GaNbZn2 (P4/mmm) by HSE06 → elastic Debye temperature 443.6 K
AlGaIn4P6 (P3m1) by r2SCAN → density 4.291 g/cm³, mean distance to the nearest neighbour 2.459 Å, lattice constant a 4.061 Å, lattice constant c 20.10 Å, mean distance from the P site to its first shell of neighbours 2.493 Å
Li2HF (C2/m) by PBEsol → mean electron effective mass 0.70 electron masses
LuHOSe (P21/m) by MACE-MPA-0+D3(BJ) (machine-learned potential) → shear modulus (Hill average) 28.11 GPa, Young's modulus (Hill average) 73.72 GPa, Poisson's ratio (Hill average) 0.311, longitudinal speed of sound in a polycrystal 3.741 km/s, transverse speed of sound in a polycrystal 1.958 km/s, elastic Debye temperature 262.4 K
NiPtRu2 (Cmmm) by vdW-DF3-opt2 → lowest optical phonon at the zone centre (negative if imaginary) 84.94 cm⁻¹
CdGe2PdY (I-4m2) by PBEsol (remark: without LO-TO splitting) → highest zone-center phonon frequency 284 cm⁻¹
CdLiNaO2 (C2/m), +2.25% biaxial strain in the (001) plane by HSE06 → lowest optical phonon at the zone centre (negative if imaginary) 52.53 cm⁻¹
Au3Ga2B (Pmm2) by LDA → calculated band gap 0.0 eV
Zr2Al (I4/mcm), on the lattice of Zr2Si by HSE06 → lowest optical phonon at the zone centre (negative if imaginary) 115.0 cm⁻¹
ScNi5 (F-43m), +1.6% biaxial strain in the (111) plane by PBEsol → volume 12 Å³ per atom [expt.: unstrained ScNi5 (P6/mmm): volume = 12.34 Å³/atom (diffraction)]
Ta2Nb (I4/mmm) by r2SCAN → lowest optical phonon at the zone centre (negative if imaginary) 132.2 cm⁻¹
Al4Au4Nb3V (C2/m) by PBEsol → volume 16 Å³ per atom